When tetragonal Ti₃O₄ (I4/mmm, no. 139) is calculated with DFT (r2SCAN), the magnetic moment per atom is 0.00 Bohr magnetons per atom.
We ran DFT (r2SCAN) on ScZrTc2 (Fm-3m) and found that its formation enthalpy is -0.22 eV per atom.
When PrRu2B2 (Fddd) is calculated with DFT-PBEsol, the PBEsol (∂P/∂T)_V at 300 K is 2.76 MPa/K and the absolute value of the mean linear thermal expansion coefficient at 300 K (PBEsol) is 5.0 ×10⁻⁶ K⁻¹.
We ran DFT (r2SCAN) on rhombohedral ordered CaHf₀.₅Ti₀.₅O₃ (R3, no. 146) and found that its mass per unit volume is 5.50 g/cc, its decomposition energy ΔEd (compound minus competing phases) is 29 meV/atom and its cohesive energy is 6.75 eV per atom.
When alpha-GaGeTe is calculated with r²SCAN+rVV10 (remark: without LO-TO splitting), the highest phonon wavenumber at q = 0 (without LO–TO splitting) is 296 1/cm. In the lab, GaGeTe (R-3m) shows a highest zone-centre phonon of 296 cm⁻¹ (alpha, trigonal layered, 300 K, Raman scattering).
We ran DFT (r2SCAN) on antiperovskite Ca₃BiN (Pm3̄m, no. 221) and found that its static εr is 24.1.
We ran DFT (r2SCAN) on monoclinic Pb₃Br₄Cl₁₀ (C2/m, no. 12) and found that its optical dielectric constant is 4.64.
When orthorhombic PbLuCuSe₂S (Pnma, no. 62) is calculated with DFT (r2SCAN), the optical dielectric constant is 8.59, the lowest optical phonon frequency at Γ is 22 1/cm and the highest phonon frequency at Γ with the non-analytical term correction is 278 1/cm.
When monoclinic CoOsP₆ (C2/m, no. 12) is calculated with DFT-PBE, the magnetic moment per atom is 0.00 Bohr magnetons per atom.
We ran r²SCAN+rVV10 on trigonal PdBi₂ (P3̄m1, no. 164) and found that its magnetic moment per atom is 0.00 Bohr magnetons per atom.
When orthorhombic LaSeBr (Pnma, no. 62) (temperature: 300) is calculated with Boltzmann equation in r²SCAN+rVV10, the directionally averaged lattice thermal conductivity κL at 300 K from the r2SCAN phonon BTE is 0.70 W/(m·K).
When triclinic K₂MgMo₂O₈·2H₂O (P1̄, no. 2) is calculated with r²SCAN+rVV10, the volume per atom is 12.8 Å3/atom.
We ran r²SCAN+rVV10 on Pd2AsSe3 (P21) and found that its magnetic moment per atom is 0.00 Bohr magnetons per atom.
We ran DD-r²SCANH with spin-orbit coupling on tetragonal CaGeN₂ (I4̄2d, no. 122) and found that its DD-r2SCANH minimum direct gap minus fundamental gap is 0.00 eV.
We ran hybrid DFT (HSE06) on hexagonal CsSb₄O₆Cl (P6/mmm, no. 191) and found that its computed direct band gap is 3.99 eV.
We ran linear response in PBEsol on orthorhombic YbCu₂ (Imma, no. 74) and found that its electron-phonon coupling parameter λel-ph is 0.11.
When cubic La₆TlPb (Fm3̄m, no. 225) is calculated with DFT (r2SCAN), the magnetic moment per atom is 0.23 Bohr magnetons per atom.
We ran G0W0 from r²SCAN on rhombohedral NaVO₃ (R3c, no. 161) and found that its min. Eg^dir (G0W0, r2SCAN start) is 3.99 eV and its offset of the smallest direct gap above the band gap in G0W0 starting from r2SCAN is 0.23 eV. As measured, NaVO3 (C2/c) has a band gap of 3.1 eV (powder, 295 K, diffuse reflectance).
We ran DFT (r2SCAN) on tetragonal SrRhBi₃ (I4mm, no. 107) and found that its volume per atom is 29.6 Å3/atom.
When hexagonal BaAgP (P6₃/mmc, no. 194) is calculated with DD-r²SCANH with spin-orbit coupling, the computed bandgap is 0.81 eV.
We ran r²SCAN, of the electrons alone, at long wavelengths on Lu2AgCuTe4 (P2/m) and found that its Δn is 0.105 and its refractive index is 3.139.
When tetragonal LiPbSb₂ (P4/mmm, no. 123) is calculated with r²SCAN+rVV10, the mass per unit volume is 7.31 g/cc, the decomposition energy ΔEd (compound minus competing phases) is 95 meV/atom, the cohesive energy is 2.76 eV per atom and the DOS at EF is 0.39 per eV per atom.
When tetragonal NaFeAs (P4/nmm, no. 129) is calculated with r²SCAN, averaged at 300 K, the direction-averaged hole mass is 0.90 m_0.
We ran DFT (r2SCAN) on Rb2TiF6 (P-3m1) and found that its formation enthalpy is -3.54 eV per atom.